Formula, Symmetry, System, Theory, Remark, Result, measured
alpha-arsenic(III) telluride, -, -, BEEF-vdW, -, elastic constant C33 27.2 GPa; elastic constant C44 23.6 GPa; elastic constant C66 5.8 GPa, -
m-zirconium oxide, -, -, optB86b-vdW, -, lattice constant a 5.138 Å; lattice constant b 5.248 Å; lattice constant c 5.302 Å; cell angle β 99.20 degrees, "a = 5.151, b = 5.212, c = 5.317 Å (high-resolution neutron powder diffraction, on the paper's own axes)"
alpha-dicobalt silicate, -, -, r²SCAN, -, cohesive energy 5.56 eV per atom, -
pyrite-type osmium ditelluride, -, -, HSE, -, lattice constant a 6.389 Å, "a = 6.38 Å (C2 (pyrite type), diffraction)"
barium manganese trioxide, "P6_3mc, No. 186", -, PBE+U, the highest polar mode's, TO phonon at Γ 623 cm⁻¹, -
MnP-type nickel monosilicide, "Pnma, No. 62", -, GGA-PBE, -, formation energy -0.50 eV/atom, formation enthalpy = -85.3 kJ/mol (298 K)
L10 PtHg, -, -, BEEF-vdW, -, longitudinal speed of sound 3.07 km/s; transverse speed of sound 1.35 km/s; Debye temperature 170 K, "PtHg (tetragonal, P4/mmm): Debye temperature = 206 K (from recoil-free fraction, in two-phase PtHg/Hg2Pt sample, 199Hg Mössbauer spectroscopy)"
LaIr3, "R-3m, No. 166", -, PBE0, -, formation energy -0.60 eV/atom, -
α-CsCl, Pm-3m, -, GGA-PBEsol, -, bulk modulus 18 GPa, "bulk modulus = 18.2 GPa (295 K, average of room-temperature measurements in Landolt-Börnstein)"
rock salt strontium monoxide, -, -, B3LYP, -, electronic permittivity 3.32, electronic permittivity = 3.46
Ag8SiS6, "Pna2_1, No. 33", -, vdW-DF3-opt2, it relaxed far from the starting structure, lattice constant a 15.015 Å; lattice constant b 7.401 Å; lattice constant c 10.509 Å, "a = 15.058, b = 7.436, c = 10.541 Å (298 K, powder XRD, on the paper's own axes)"
gadolinium orthoferrite (GdFeO3), -, -, r²SCAN+U, -, lattice constant a 5.619 Å; lattice constant b 7.684 Å; lattice constant c 5.348 Å, "a = 5.598, b = 7.671, c = 5.352 Å (295 K, powder XRD, on the paper's own axes)"
lanthanum copper oxytelluride, "P4/nmm, No. 129", -, revPBE+D3, -, lattice constant a 4.135 Å; lattice constant c 9.095 Å, "a = 4.181, c = 9.344 Å"
honeycomb lithium iridate, -, -, r²SCAN, -, cohesive energy 4.66 eV per atom, -
9R-barium ruthenium trioxide, -, -, optB88-vdW, -, lattice constant a 5.759 Å; lattice constant c 21.756 Å, "a = 5.737, c = 21.593 Å (9-layer polytype, single crystal, 90 K, single-crystal X-ray diffraction)"
cerium orthophosphate, "P2_1/c, No. 14", -, RPBE, -, elastic constant C33 96.1 GPa; elastic constant C44 40.4 GPa; elastic constant C66 40.4 GPa, -
K3Ta2AsS11, "Cc, No. 9", -, PBE0, -, volume 26.3 Å³/atom, "volume = 24.22 Å³/atom (100 K, diffraction)"
lanthanum copper oxysulfide, "P4/nmm, No. 129", -, HSEsol, -, formation energy -2.28 eV/atom, -
ordered Mg0.75Cd0.25, "P6_3/mmc, No. 194", -, GGA-PBE, -, volume 21.9 Å³/atom, -
orthorhombic silver metaniobate, "Pbcm, No. 57", -, HSEsol, -, calculated band gap 3.08 eV, "band gap = 2.8 eV (polycrystal, UV-vis absorption)"
strontium chromate(VI), "P2_1/c, No. 14", -, BEEF-vdW, -, formation energy -2.47 eV/atom, formation enthalpy = -1435 kJ/mol (monoclinic)
protonated trititanate, "C2/m, No. 12", at the r2SCAN+rVV10 geometry, B3LYP, -, calculated least direct gap 5.08 eV, "Ti3O5(OH)2 (layered trititanate, C2/m): band gap = 3.65 eV (nanostructure, UV-vis diffuse reflectance)"
half-Heusler TiPtSn, -, -, vdW-DF3-opt2, -, formation energy -0.82 eV/atom, -
cubic barium metastannate, "Pm-3m, No. 221", -, RPBE, "of the electrons alone, at long wavelengths", refractive index 2.35; birefringence 0.000, "refractive index = 1.92 (single crystal, at 1800 nm, melt-grown)"